Formula  Symmetry  Case  experiment  Functional  Remark  Result
Sb2O3  P21/m  -  Sb4O6 (solid I): formation enthalpy = -1417.1 kJ/mol (298 K)  r2SCAN+rVV10  -  formation energy -1.38 eV/atom
AgBiTe2  Fd-3m  -  AgBiTe2 (phase not stated): density = 8.14 g/cm³ (X-ray density)  r²SCAN  -  density 8.00 g/cm³; energy above competing phases 24 meV/atom; cohesive energy 2.60 eV/atom
K2MgPdF6  P4/mmm  -  -  r²SCAN  -  density 3.78 g/cm³; energy above competing phases 12 meV/atom; cohesive energy 4.11 eV/atom
MgNi3B2  P6/mmm  -  -  r²SCAN  -  volume 10.1 Å³/atom
KU2Se6  Immm  -  -  r²SCAN  the magnetic order is undecided  largest atomic moment 2.02 μB; magnetisation 0.19 T; size of the spin polarisation at Fermi level 25 %; lead of parallel spins over the best other order 0.0 meV per magnetic atom
Ba3MnFe2O9  P-3m1  -  -  r²SCAN  -  density 6.23 g/cm³; energy above competing phases 15 meV/atom; cohesive energy 5.32 eV/atom; states at Fermi level 0.15 per eV per atom
CsCl-type ScRh  -  -  volume = 16.45 Å³/atom (diffraction)  r²SCAN  -  volume 16.5 Å³/atom
Li4Cu6PS5  P-6m2  -  -  r²SCAN  -  density 4.00 g/cm³; cohesive energy 3.56 eV/atom; states at Fermi level 0.427 per eV per atom
Nd2Zn6Ge3  P-62m  -  -  PBE  -  shear modulus 50.5 GPa; Young's modulus 124 GPa
KMnBr2Cl2  R-3  -  -  PBE  -  formation energy -1.18 eV/atom
Ir2HfGe  P6_3/mmc  -  -  PBE  -  volume 16.9 Å³/atom
Co2PtZn2  I4/mmm  double counting: fixed, kelvin: 600  -  PBEsol+DMFT at 600 K with a fixed double counting, paramagnetic  -  paramagnet's gap by DMFT 0.0 eV; mass enhancement by DMFT 3.3; electronic heat capacity coefficient γ by DMFT, per formula unit 98.1 mJ/(mol K²); paramagnet's largest lasting local moment along one axis by DMFT 1.0 μB; largest instantaneous local moment along one axis by DMFT 1.62 μB
Li5TiN3  Imm2  -  -  r²SCAN  -  net magnetic moment 0.00 μB/atom
BaNiO3-type barium titanium trisulfide  -  -  -  r2SCAN+rVV10  -  net magnetic moment 0.00 μB/atom
Mn4O7  P-1  -  -  r2SCAN+U  -  energy above competing phases 35 meV/atom
Mn2Ni3Pt3  R-3m  -  -  r²SCAN  -  formation energy -0.38 eV/atom